Simulation summary

zirconium vanadium ruthenium silicide Zr2VRu3Si3 in Amm2 by DFT-LDA → D(E) averaged from about 0.2 eV below to about 0.2 eV above EF 0.691 states/eV per atom, maximum site-projected spin moment 0.000 Bohr magnetons
spinel NiCo2S4, +1.5% strain applied along the [001] axis by DFT (PBEsol) → D(E) averaged from about 0.4 eV below to about 0.4 eV above EF 0.529 states/eV per atom, strain energy 1.700 meV/atom, longitudinal stress in uniaxial tension (+) or compression (−) 2.664 GPa
calcium tin iodide Ca3SnI8 in P3m1, same cell size and shape as Pb3SnI8 by HSE06@PBE → computed lowest direct bandgap 2.855 eV
TaSiC2 in P3m1, (0001) plane strained biaxially by +1.5% by AM05 → atomic volume 12.3 Å3/atom
VGe2Sb in R3m, -1.6% biaxial strain in the (0001) plane by DFT (PBE) → D(E) averaged from about 0.2 eV below to about 0.2 eV above EF 0.763 states/eV per atom, Fermi-surface average of vF 2.588 10⁵ m/s
CO2 in C2, (001) plane strained biaxially by -1.5% by HSE06@PBE → computed VBM–CBM gap 10.22 eV
Au-Cu-Sn-In compound AuCuSnIn in P3m1 by DFT (PBE) → volumetric mass density 9.659 g/cm^3, mean nearest-neighbour (NN) spacing 2.710 Å, lattice parameter along the a axis 4.291 Å, lattice constant c 5.326 Å, ⟨d⟩ from the In site to its 6 NNs 2.814 Å
wurtzite SiC by HSE06 hybrid DFT → computed lowest direct bandgap 5.061 eV [expt.: SiC (cubic, F-43m): smallest direct gap 6.0 eV (300 K)]
Li2O in Pn-3m by r2SCAN+rVV10 → atomic volume 11.8 Å3/atom [expt.: Li2O (Fm-3m): volume 8.18 Å³/atom (diffraction)]
silver aluminum oxide AgAlO2 in I4mm, under 8 GPa pressure by r2SCAN+D3(BJ) → lattice parameter along the a axis 3.590 Å, lattice constant c 7.874 Å, volumetric mass density 5.459 g/cm^3, mean nearest-neighbour (NN) spacing 1.929 Å, ⟨d⟩ from the Ag site to its 4 NNs 2.328 Å
In2Ga5As7 in Cm, Cm order with 33% unlike pairs by DFT (PBE) → volumetric mass density 5.135 g/cm^3, mean nearest-neighbour (NN) spacing 2.520 Å, lattice parameter along the a axis 13.78 Å, cell parameter along the b axis 4.155 Å, lattice constant c 12.52 Å, interaxial angle β in the conventional cell 95.82 degrees
ScGaAl2O6 in R3, +3% biaxial strain in the (0001) plane by HSEsol → computed VBM–CBM gap 5.17 eV
β-Sn3N4 in P63/m by MACE-MPA-0 (machine-learned potential) → B0 128 GPa [expt.: Sn3N4 (Fd-3m): bulk modulus 158 GPa (powder, high-pressure X-ray diffraction in argon)]
Ta7Co6 mu phase by DFT (PBEsol) → formation energy per atom -0.29 eV/atom
Bi2RuAlO6 in R3, on the lattice of Bi2RuFeO6 by PBE+U → D(E) averaged from about 0.2 eV below to about 0.2 eV above EF 0.468 states/eV per atom, spin polarization near the Fermi level -90.11 %, maximum site-projected spin moment 0.668 Bohr magnetons
hafnium zirconium oxide HfZr3O8 in P-4m2 by GW (G0W0@PBEsol) → computed VBM–CBM gap 5.79 eV
rubidium iodide RbI, atomically thin sheet by DFT-LDA (remark: without LO-TO splitting) → highest-frequency Γ mode without LO–TO splitting 97 cm^-1
titanium vanadium niobium oxide TiV2NbO8 in Pm, +1.5% strain applied along the [001] axis by DFT-LDA → D(E) averaged from about 0.4 eV below to about 0.4 eV above EF 0.350 states/eV per atom, spin polarization near the Fermi level 40.62 %, maximum site-projected spin moment 1.210 Bohr magnetons
Li2TaPO6 in R-3 by DFT (PBE) → computed VBM–CBM gap 3.56 eV
K-Rb-Au compound KRbAu2 in Fm-3m, (001) plane strained biaxially by -0.8% by PBEsol+D3 → computed VBM–CBM gap 0.00 eV
indium lithium oxide InLiO in P4/mmm, (001) plane strained biaxially by -2.25% by DFT (PBEsol) → lowest zone-center optical phonon frequency (negative if imaginary) 89.77 cm^-1
Ag2CuSn in P21/m, +2.4% biaxial strain in the (001) plane by PBEsol+D3(BJ) (remark: doubtful: the k-mesh, or the interpolation on it, may be too coarse) → D(E) averaged from about 0.2 eV below to about 0.2 eV above EF 0.274 states/eV per atom
Ge2SSe in Pmn21 by DFT-LDA → harmonic mean of the directional hole effective masses 0.307 m_e
Cs2SnGeBr3Cl3 in Pmmm, (001) plane strained biaxially by -1.5% by DFT (PBEsol) (remark: doubtful) → strain energy 3.515 meV/atom